Calculated properties

When orthorhombic potassium niobate (+4.5% shear strain between [001] and [010]) is calculated with PBE0@PBE, the theoretical lowest direct band-gap energy E_dir is 5.288 eV. When wurtzite GaN in P63mc (+3% biaxial strain in the (11-20) plane) is calculated with HSE06@PBE, the theoretical lowest direct band-gap energy E_dir is 2.599 eV. In the lab, unstrained GaN (P63mc) shows a band gap of 3.5 eV (bulk). When Zn2CdMg2O5 in R3m (+2.25% biaxial strain in the (10-10) plane, other dimensions held) is calculated with GGA-PBE, the theoretical lowest direct band-gap energy E_dir is 0.576 eV. We ran HSE06@PBE on magnesium silicon phosphide in Pna2_1 and found that its theoretical lowest direct band-gap energy E_dir is 2.623 eV. Experiment gives MgSiP2 (chalcopyrite, I-42d) a band gap of 2.03 eV. We ran rev-vdW-DF2 on Ge2SbGaS5 in P3m1 and found that its theoretical lowest direct band-gap energy E_dir is 0.546 eV. We ran HSE06@PBE on Al2GaInP4 in P-4m2 and found that its theoretical lowest direct band-gap energy E_dir is 2.421 eV. When K4AgAuSbAs in Cm (-0.75% biaxial strain in the (001) plane) is calculated with B3PW91, the theoretical lowest direct band-gap energy E_dir is 2.116 eV. We ran r²SCAN on hexagonal Ge2Sb2Te5 in P-3m1 and found that its theoretical lowest direct band-gap energy E_dir is 0.367 eV. In experiments on Ge2Sb2Te5 (P-3m1), the optical gap is 0.5 eV (hexagonal). When Ga2In4PAs5 in P3m1 (at 4.5 GPa) is calculated with PBEsol+D3(BJ) (remark: doubtful: the gap is so narrow that the bands may be crossed or inverted), the theoretical lowest direct band-gap energy E_dir is 0.093 eV. We ran mBJ on KYF4 in R-3m (+4.5% shear strain between [0001] and [1-100]) and found that its theoretical lowest direct band-gap energy E_dir is 9.167 eV. When LaAlO3 in Imma (at 4.5 GPa) is calculated with GGA-PBEsol, the theoretical lowest direct band-gap energy E_dir is 3.747 eV. Experimentally, LaAlO3 (perovskite, R-3c) at ambient pressure has a band gap of 5.6 eV. We ran PW91 on GaScN2 in R-3m (+0.5% biaxial strain in the (10-10) plane) and found that its theoretical lowest direct band-gap energy E_dir is 2.604 eV. We ran mBJ on LiSb3O8 in P2_1/c and found that its theoretical lowest direct band-gap energy E_dir is 2.675 eV. When Ta2LiKO6 in R32 (at 4 GPa) is calculated with HSE06@PBE, the theoretical lowest direct band-gap energy E_dir is 4.506 eV. We ran HSE06@PBE on vacancy-ordered double perovskite cesium platinum iodide (on the lattice of Rb2PtI6) and found that its theoretical lowest direct band-gap energy E_dir is 1.163 eV. When unstrained Cs2PtI6 (Fm-3m) is measured, the optical gap is 1.3 eV (powder, UV-vis-NIR with integrating sphere). We ran r2SCAN+rVV10 on cerussite (lead carbonate) in Pnma (+1% biaxial strain in the (001) plane) and found that its theoretical lowest direct band-gap energy E_dir is 3.695 eV. When unstrained PbCO3 (Pnma) is measured, the band gap is 4.4 eV.